Calculations on WSe<sub>3</sub> (space group #204) with r²SCAN yield a volume per atom of 22.4 Å³/atom.
With r²SCAN, we obtain for ScGaN2 (space group P3m1) a volume per atom of 13.0 Å³/atom.
Calculations on Mg3TaPd4 (space group P4/mmm) with HSEsol yield a DOS near E<sub>F</sub> (about ±0.2 eV) of 0.344 states/eV per atom.
With r2SCAN0+SOC, we obtain for rhombohedral Sb<sub>2</sub>Te<sub>3</sub> (space group #166) (uniaxial [1-100] strain of +1.6%) a calculated bandgap energy of 0.49 eV. Experimentally, unstrained Sb2Te3 (R-3m) has a band gap of 0.28 eV.
Calculations on V<sub>2</sub>LuLaO<sub>8</sub> (space group #119) with r2SCAN+D3(BJ)-ATM (remark: doubtful) yield a hole effective mass (harmonic mean over directions) of 1.622 m_0.
With PET-OMat-S (machine-learned potential), we obtain for Ni<sub>2</sub>Si<sub>3</sub> (space group #194) a lowest ω<sub>opt</sub>(Γ) (< 0 if imaginary) of 93.56 cm^-1.
Calculations on Ga<sub>2</sub>Ni<sub>3</sub>Mn (space group #164) (biaxial ε<sub>∥</sub> = +1.5%, (0001) plane) with HSEsol (remark: doubtful) yield a total energy per atom referenced to zero strain of 5.564 meV atom⁻¹ and a ⟨σ<sub>∥</sub>⟩ (tension positive) of 5.042 GPa.
With HSE06+D3(BJ), we obtain for rhombohedral WS<sub>2</sub> (biaxial ε<sub>∥</sub> = -2.4%, (0001) plane) a calculated min. direct gap of 2.788 eV. Measurements on unstrained WS2 (3R, R3m) find a smallest direct gap of 2.06 eV (77 K, A exciton transition energy, exciton binding not added).
Calculations on Cu<sub>2</sub>LiKBr<sub>4</sub> (space group #23) (uniaxial [010] strain of -1%) with HISS yield a lowest ω<sub>opt</sub>(Γ) (< 0 if imaginary) of 32.22 cm^-1.
With SevenNet-0 (machine-learned potential), we obtain for Al<sub>2</sub>MgGeN<sub>4</sub> (space group #6) a Hill shear modulus of 89.75 GPa, an E<sub>VRH</sub> of 229.9 GPa, a polycrystalline Poisson's ratio ν (Hill average) of 0.281, a polycrystalline P-wave velocity of 8.830 km s⁻¹, a transverse elastic wave velocity in the polycrystal of 4.874 km s⁻¹ and a Θ<sub>D</sub> (elastic) of 719.1 K.
With SevenNet-0 (machine-learned potential), we obtain for NiAgP (space group #187) (remark: doubtful: it relaxed to a cell whose proportions differ from the given one's by over 8%) a volume per atom of 15.2 Å³/atom.
Calculations on Ga<sub>2</sub>PSb (space group #160) (biaxial ε<sub>∥</sub> = +2.4%, (0001) plane) with BEEF-vdW yield a volume per atom of 26.6 Å³/atom.